Formula; Space group; System; Functional; Result; measured
orthorhombic Sb₂S₃; -; -; r2SCAN+rVV10; "density 4.31 g/cm³; cohesive energy 3.26 eV/atom"; density 4.63 g/cm³ (stibnite, specific gravity of mineral), cohesive energy 3.12 eV per atom (heats of formation)
rhombohedral KTlO₂; R3̄m, No. 166; -; AFQMC on cohesion (with the RPA's size correction); "cohesive energy by AFQMC 3.39 eV per atom; share of the cohesive energy that comes from correlation 60 %"; -
tetragonal La₂LuO₄Cl; P4/mmm, No. 123; -; r2SCANh; volume 18 Å³/atom; -
cubic ThUOs₆B₂; Fm3̄m, No. 225; -; r2SCAN meta-GGA; "density 17.97 g/cm³; energy above competing phases 129 meV/atom; cohesive energy 7.49 eV/atom; states at Fermi level 0.41 per eV per atom"; -
rhombohedral FeNF₃; R3̄m, No. 166; -; r2SCAN+U; volume 14 Å³/atom; -
hexagonal CsMnF₃; P6₃/mmc, No. 194; -; HSE06 hybrid DFT; computed band gap 5.7 eV; -
Ba2PCl; R-3m; -; r2SCAN meta-GGA; formation energy -2.0 eV/atom; -
orthorhombic NaAgBiO₃; Pnn2, No. 34; -; DD-r2SCANH with spin-orbit coupling; computed band gap 2.1 eV; -
tetragonal Na₂PdF₄; P4/mmm, No. 123; -; r2SCAN+rVV10; computed band gap 1.0 eV; -
tetragonal K₂NiCl₆; P4/mmm, No. 123; -; r2SCAN+rVV10; "largest atomic moment 1.50 μB; magnetisation 0.00 T; lead of parallel spins over the best other order -188 meV per magnetic atom"; -
cubic CsPb₃; Fm3̄m, No. 225; -; r2SCAN meta-GGA; "density 6.38 g/cm³; energy above competing phases 94 meV/atom; cohesive energy 2.46 eV/atom"; -
monoclinic HgI₂; C2/m, No. 12; -; r2SCAN+D4; "density 6.10 g/cm³; energy above competing phases -66 meV/atom"; HgI2 (α (red, tetragonal), P42/nmc): density 6.28 g/cm³
triclinic Cs₂Rh₃Nb₃Te₁₂; P1, No. 1; spin polarization neglected; r2SCAN+rVV10; "density 5.69 g/cm³; cohesive energy 4.11 eV/atom"; -
ZnPtO2; P42/mmc; -; r2SCAN meta-GGA; volume 12 Å³/atom; -
rhombohedral NaGd₂CF₃; R3m, No. 160; -; DFT (PBE); "largest atomic moment 6.85 μB; magnetisation 0.00 T; lead of parallel spins over the best other order -2 meV per magnetic atom"; -
orthorhombic BeGaBS₄; P222, No. 16; -; HSEsol; computed band gap 3.0 eV; -
tetragonal SrGa₂Te₄; I422, No. 97; -; HSE06 hybrid DFT; computed least direct gap 1.36 eV; SrGa2Te4 (I4/mcm): band gap 0.93 eV (powder, 295 K, diffuse reflectance)
hexagonal EuHgPb; P6₃mc, No. 186; -; r2SCAN meta-GGA; "largest atomic moment 6.92 μB; magnetisation 0.00 T; size of the spin polarisation at Fermi level 0.0 %; lead of parallel spins over the best other order -1 meV per magnetic atom"; -
LaMnNi2; Fm-3m; -; r2SCAN meta-GGA; "largest atomic moment 4.24 μB; magnetisation 0.82 T; size of the spin polarisation at Fermi level 13 %; lead of parallel spins over the best other order 29 meV per magnetic atom"; -
tetragonal NpRu₂Si₂; I4/mmm, No. 139; -; r2SCAN meta-GGA; "density 9.81 g/cm³; energy above competing phases -156 meV/atom; cohesive energy 6.12 eV/atom; states at Fermi level 0.51 per eV per atom"; -
monoclinic TaSiICl₇; Pm, No. 6; -; r2SCAN+rVV10; "density 3.29 g/cm³; cohesive energy 3.78 eV/atom"; -
rhombohedral NH₃I; R3̄m, No. 166; -; r2SCAN+D4; "density 3.04 g/cm³; energy above competing phases 157 meV/atom"; -
MnTh2N4; I4/mmm; -; r2SCAN meta-GGA; computed least direct gap 0.40 eV; -
hexagonal CsNiO₃; P6₃/mmc, No. 194; -; r2SCAN+U; magnetic moment 0.2 μB/atom; -